First-principles data

Crystal	Symmetry	Case	observed	Method	Cell volume per atom [Å^3/atom]
Ba2GeS4	P21/m	-	Ba2GeS4 (Pnma): volume = 26.92 Å³/atom (diffraction)	PET-OMat-S (machine-learned potential)	28.9
MgLaNiSi₂	#119	-	-	r²SCAN+rVV10	18.3
CaCuBN	#129	-	-	r²SCAN	12.3
Ir2AgAuSn8	I4/mmm	-	-	r²SCAN+SOC	23.2
KRb₃Sr₄As₄	#107	-	-	optPBE-vdW	39.5
TlScF₆	#148	+1.2% uniaxial deformation along [0001]	-	PBEsol	16.2
TiCu₃Al₄	#123	-	-	r²SCAN	13.8
Au2InPdSb2	R3m	-	-	OFR2	22.7
TiTaAlC	#186	-	-	PBEsol	13.8
Sc₂NbPt₆Ni₃	#12	-	-	SevenNet-l3i5 (machine-learned potential)	15.1
SrZnO2	Pnma	-	volume = 13.90 Å³/atom (diffraction)	r²SCAN+D3(BJ)	13.6
4H-zinc monosulfide	-	-	volume = 19.81 Å³/atom (4-layer polytype, diffraction)	LDA	19.0
Sr₃PdAs₄	#71	-	-	BEEF-vdW	28.3
BaMg₂O₃	#71	pressurized to 8 GPa	-	rigid-ion Morse (force field)	12.5
Sc₂BiAsO₆	#160	-	-	optB88-vdW	14.8
Ag₂HgSiS₃Se	#8	-	-	PBEsol	22.4